Simulation summary

Ge5SnN8 (I-4) by PET-OMat-S (machine-learned potential) => lowest zone-center optical phonon frequency (negative if imaginary) 105.8 1/cm
ReWTe4, sheet by LDA => DOS near E_F (about ±0.2 eV) 0.326 states/eV per atom
GeSi5C5Sn (P3m1, No. 156), (0001) biaxial strain, ε = -1.2% by rev-vdW-DF2 => computed energy band gap 0.00 eV
delta-TiN by PBEsol => lattice constant a 4.211 angstrom, mass density 5.506 g cm⁻³, average nearest-neighbour interatomic distance 2.105 angstrom [experiment: a = 4.24 Å (rock salt, 300 K), density 5.4 g/cm³ (cubic, 293 K)]
AuLi2Ge (F-43m, No. 216) by PBE (remark: without LO-TO splitting) => highest Γ-point phonon frequency 378 1/cm
WSnS5 (I4mm, No. 107) by PET-MAD-S 1.6 (machine-learned potential) => elastic stiffness coefficient c11 2.26 GPa, elastic stiffness coefficient c12 76.91 GPa, elastic stiffness coefficient c13 3.21 GPa, elastic stiffness coefficient c33 10.79 GPa, elastic stiffness coefficient c44 -9.27 GPa
pyrochlore In2Si2O7, at a pressure of 6 GPa by HSE06@PBE => computed smallest valence-to-conduction band gap at the same k-point 4.420 eV
PbSi3C2Ge2 (Cmm2, No. 35), -2% [001] uniaxial strain by r2SCAN+rVV10 => DOS near E_F (about ±0.2 eV) 0.253 states/eV per atom
InAlN2 (I-42d) by PBEsol (remark: without LO-TO splitting) => highest Γ-point phonon frequency 696 1/cm
SnPN3 (Amm2) by PBE => V/N 14.1 Å³/atom
Mg2CdZnO4 (Imm2) by PBE+D3 (remark: doubtful: it includes the strain energy of another functional's geometry) => formation energy -1.82 eV atom⁻¹
stannite Cu2CdSnSe4 (I-42m), -2.4% biaxial strain in the (001) plane, other dimensions held by r2SCAN (remark: doubtful: the gap is so narrow that the bands may be crossed or inverted) => computed smallest valence-to-conduction band gap at the same k-point 0.041 eV [experiment: unstrained Cu2CdSnSe4 (I-42m): band gap 0.96 eV]
hexagonal VB2, at a pressure of 16 GPa by PBE => DOS near E_F (about ±0.2 eV) 0.385 states/eV per atom, mean carrier speed at the Fermi energy 5.143 10⁵ m/s
trigonal Se (P3221), +1.6% biaxial strain in the (0001) plane by LDA => hole effective mass (harmonic mean over directions) 0.194 m₀, strain energy per atom 1.662 meV/atom, average in-plane stress (tensile positive) 0.692 GPa [experiment: unstrained Se (trigonal, P3121): hole mass 1.4 m_e (density-of-states)]
W3MoSe8, free-standing 2D crystal, biaxially strained in plane by +2% by PBEsol => EA 3.87 eV
Mo4S5Se3 (Pm, No. 6), ordered Pm structure with 50% unlike-atom pairs by GW (G₀W₀@PBEsol) => computed energy band gap 1.05 eV
Al2YScO6 (P-3m1, No. 164), at a pressure of 10 GPa by GLLB-SC => hole effective mass (harmonic mean over directions) 1.324 m₀
MnMo (Cmmm, No. 65) by MACE-MPA-0 (machine-learned potential) => formation energy 0.09 eV atom⁻¹
BaSrTi2O6 (Amm2) by PET-OMat-S (machine-learned potential) => V/N 12.9 Å³/atom
GaAl2PAs2 (Imm2) by PET-MAD-S 1.6 (machine-learned potential) => formation energy -0.59 eV atom⁻¹
Mo4SSe5Te2 (P3m1, No. 156) by WC => computed energy band gap 0.24 eV
Zn6YNaP5 (I4mm, No. 107) by SevenNet-0 (machine-learned potential) => formation energy -0.36 eV atom⁻¹
Sc3Al2N5 (C2/m), -4.5% biaxial strain in the (100) plane, other dimensions held by PET-MAD-S 1.6 (machine-learned potential) => strain energy per atom 77.74 meV/atom, average in-plane stress (tensile positive) -30.47 GPa
α-B (R-3m), +1.5% uniaxial strain along [1-100], other dimensions held by r2SCAN (remark: without LO-TO splitting) => highest Γ-point phonon frequency 1182 1/cm
YSc (P-6m2) by PBEsol => V/N 27.4 Å³/atom
Pb2AlSbO6 (P4/mmm) by PBEsol => electron band mass 0.33 m₀
Ge2ZrTiO6 (R3m, No. 160), +1.2% [0001] uniaxial strain by optB88-vdW => V/N 13.5 Å³/atom
RbN2 (I4/mmm, No. 139) by PET-OMAD-S (machine-learned potential) => elastic stiffness coefficient c44 3.26 GPa, Voigt-Reuss-Hill Poisson ratio ν_VRH 0.272
GeSb2Te4, free-standing 2D crystal, biaxially strained in plane by +1% by PBEsol+SOC => computed energy band gap 0.00 eV
VTaO5 (Pm, No. 6) by PBEsol => computed energy band gap 0.54 eV
La2Li2Si2Ge (Cmc2_1, No. 36) by PBEsol => formation energy -0.67 eV atom⁻¹
TiHfMg2O6 (I4/m, No. 87) by PBEsol (remark: without LO-TO splitting) => highest Γ-point phonon frequency 900 1/cm